{"compound": "Al₂Ga₂N₂PAs", "space_group": "Cm, monoclinic", "system": "(2,2) superlattice", "method": "PET-OMat-S (machine-learned potential)", "volume per atom [Å³ per atom]": 16.0}
{"compound": "Nb₂B₃", "space_group": "Cmcm, orthorhombic", "method": "GGA-PBEsol", "volume per atom [Å³ per atom]": 9.9}
{"compound": "ferroelectric lithium tantalate", "measured": "volume 10.56 Å³/atom (diffraction)", "method": "GGA-PBEsol", "volume per atom [Å³ per atom]": 10.5}
{"compound": "Zr₂Ge", "space_group": "I4/mcm, tetragonal", "method": "PET-OMat-S (machine-learned potential)", "volume per atom [Å³ per atom]": 20.1}
{"compound": "NaCuMnTeSe", "space_group": "P3m1, trigonal", "system": "(3,3) superlattice", "method": "GGA-PBEsol", "volume per atom [Å³ per atom]": 22.3}
{"compound": "niobium diboride", "space_group": "R3̄m, rhombohedral", "method": "MACE-MPA-0 (machine-learned potential)", "volume per atom [Å³ per atom]": 10.0}
{"compound": "Sr3CaCuAgSb2", "space_group": "Pm", "system": "2 + 2 superlattice", "method": "HSE", "volume per atom [Å³ per atom]": 29.9}
{"compound": "ruthenium ditelluride", "space_group": "Pa3̄, cubic", "measured": "volume 21.75 Å³/atom (diffraction)", "method": "BEEF-vdW", "volume per atom [Å³ per atom]": 22.9}
{"compound": "HfZrTiAlN", "space_group": "Pmma, orthorhombic", "system": "(2,2) superlattice", "method": "r²SCAN", "volume per atom [Å³ per atom]": 16.0}
{"compound": "RbK2Cu3P2", "space_group": "R-3m", "method": "GGA-PBEsol", "volume per atom [Å³ per atom]": 22.9}
{"compound": "Co₈FeAg", "space_group": "P2/c, monoclinic", "system": "(2,2) superlattice", "method": "MACE-MPA-0 (machine-learned potential)", "volume per atom [Å³ per atom]": 11.8}
{"compound": "MgMnW₂O₈", "space_group": "P2, monoclinic", "system": "(1,1) superlattice", "method": "HSE", "remark": "not the ground state", "volume per atom [Å³ per atom]": 11.3}
{"compound": "MgCdTeSe", "space_group": "P4mm, tetragonal", "system": "(2,2) superlattice", "method": "GGA-PBEsol", "volume per atom [Å³ per atom]": 24.1}
{"compound": "Ca₃MgC", "space_group": "Pm3̄m, cubic", "method": "PET-MAD-S 1.6 (machine-learned potential)", "volume per atom [Å³ per atom]": 27.5}
{"compound": "TaMoRh₂", "space_group": "P4/mmm, tetragonal", "system": "(1,1) superlattice", "method": "SevenNet-l3i5 (machine-learned potential)", "volume per atom [Å³ per atom]": 15.4}
{"compound": "InNbO4", "space_group": "Cmcm", "measured": "InNbO4 (P2/c): volume 11.96 Å³/atom (diffraction)", "method": "r²SCAN", "volume per atom [Å³ per atom]": 14.8}